Calculated properties

With r²SCAN+rVV10, we obtain for C₂₄H₂₂Na₂O₁₂P₄ (space group P-1) a minimum hydrogen–oxygen bond distance d_min of 1.01 angstrom, a minimum hydrogen–carbon bond distance d_min of 1.08 angstrom, a shortest C–C distance of 1.39 angstrom, a minimum phosphorus–oxygen bond distance d_min of 1.49 angstrom and a minimum sodium–oxygen bond distance d_min of 2.25 angstrom. Calculations on K₂Ca₂NpO₆ (space group C2/m) with r2SCAN yield a μ_0M_s of 0.062 T. With r²SCAN+rVV10, we obtain for Ba2Sb (space group Cmcm) a μ_0M_s of 0.078 T and a spin polarization at EF of 17 %. With r2SCAN, we obtain for NaAcW₂O₈ (space group I-4) an electron mass m* in the basal (ab) plane of 1.7 mₑ. With r2SCAN, we obtain for Ag₃Ga₁₁ (space group Cm) a density of states at the Fermi energy of 0.23 per eV per atom. With r2SCAN, we obtain for Mg₈Ag (space group I4/mmm) an optical absorption per unit volume of a small spherical particle in water between 400 and 700 nm of 5.0 μm²/μm³ and an optical absorption per unit volume of a small spherical particle in water between 700 and 1350 nm of 1.4 μm²/μm³. With r2SCAN, we obtain for Ni₄AuIn (space group F-43m) a plasma frequency ωp of 5.24 eV, an RMS Fermi velocity of 4.21 ×10⁵ m/s, a resistivity–mean free path product (ρλ) of 8.55 ×10⁻¹⁶ Ω m² and a current spin polarization of 32 %. Calculations on TiNi₆Cu (space group P4/mmm) with r2SCAN yield a K0 of 208 GPa. With r²SCAN+rVV10, we obtain for C12H18Cl3NO2Si2Ti (space group P-1) an energy above hull (E_hull) of 261 meV atom⁻¹, an atomization energy per atom of 4.59 eV/atom and a volumetric mass density of 1.54 g/cc. Calculations on Mg₂RhAl₆ (space group P-3m1) with r2SCAN yield a Mg-site Vzz of 0.99 ×10²¹ V/m², a Mg-site field-gradient asymmetry parameter of 0.00, a size of the Mg NMR quadrupolar coupling CQ of 4.74 MHz, a highest ν_NQR(Mg) of 1.42 MHz, a Rh-site Vzz of -4.15 ×10²¹ V/m² and a Rh-site field-gradient asymmetry parameter of 0.00. With r2SCAN, we obtain for Fe2Rh5Zn (space group I4/mmm) a mean Bader effective charge QB of Fe of 0.66 e, a mean Bader effective charge QB of Rh of -0.37 e and a mean Bader effective charge QB of Zn of 0.51 e. Calculations on Cu₂AgZn₂ (space group C2/m) with r2SCAN yield a reflectance at 450 nm of 51 %, a reflectance at 550 nm of 76 %, a reflectance at 633 nm of 91 % and a reflectance at 650 nm of 92 %. With r2SCAN, we obtain for BaCaLaBiO₆ (space group P-1) a bulk/shear modulus ratio of 2.61, a longitudinal sound velocity of 5.22 km s⁻¹, a shear-wave speed cs of 2.62 km s⁻¹, a Debye-averaged speed of sound of 2.94 km s⁻¹, a Debye temperature of 348 K and a minimum lattice contribution to the thermal conductivity of 0.92 W/m-K. With HSE06, we obtain for tolbachite (CuCl₂) a size of the largest magnetic moment inside any copper atomic sphere of 0.65 μ_B and a size of the largest magnetic moment inside any chlorine atomic sphere of 0.14 μ_B. In the lab, it shows an ordered moment of 0.5 μB (for Cu, at 2 K, by neutron diffraction, on a powder). Calculations on Tl₉ThTe₆ (space group I4/m) with r²SCAN+rVV10 yield an average Bader volume of Tl of 29.6 Å³, an average Bader volume of Th of 24.1 Å³ and an average Bader volume of Te of 39.2 Å³. With r2SCAN, we obtain for La₃CdAlS₇ (space group P6₃) a mean Bader effective charge QB of La of 1.97 e, a mean Bader effective charge QB of Cd of 0.91 e, a mean Bader effective charge QB of Al of 2.35 e and a mean Bader effective charge QB of S of -1.31 e. Calculations on Sr₂CeHfO₆ (space group P2₁/c) with r2SCAN yield a calculated Eg (direct) of 2.65 eV and a calculated Eg^SOC of 2.58 eV. With r2SCAN, we obtain for Ba₃Pt₄Ge₄ (space group Immm) an ε2^inter(0.5 eV) of 58, an ε2^inter(0.75 eV) of 27, an ε2^inter(1 eV) of 26, an ε2^inter(1.25 eV) of 27, an ε2^inter(1.5 eV) of 23 and an ε2^inter(2 eV) of 11. Calculations on K₂SrNpTe₄ (space group P2/m) with HSE06 yield a calculated Eg of 1.06 eV. Calculations on C₁₂H₇Cl₃ (space group P-1) with r²SCAN+rVV10 yield a hole eff. mass (6° from a) of 1.4 mₑ and a hole effective mass mh* at 8° from [010] of 7.1 mₑ. Calculations on SrCu8As4 (space group I4/m) with r2SCAN yield a color coordinate L* of 73, a CIELAB a* of -3, a yellowness (b*) of 0.00 and a C*ab of 3. With r2SCAN, we obtain for MoNi₄Pt₃ (space group Immm) a mean atomic volume of 13.1 Å^3/atom. With r²SCAN+rVV10 shifted to the HSE06 gap, we obtain for Gd(SH)2Br (space group P21/m) a direct absorption edge (α = 1 μm⁻¹) of 3.54 eV, a calculated offset of the absorption onset above the band gap of 0.48 eV, a direct absorption edge (α = 10 μm⁻¹) of 3.98 eV, a direct optical absorption coefficient α at λ = 589 nm of 0.00 per μm and an ideal solar cell efficiency η (thickness L = 0.5 μm, direct absorption) of 1.1 %. Calculations on TiMoZn₄ (space group F-43m) with r2SCAN yield a density of states at the Fermi energy of 0.42 per eV per atom.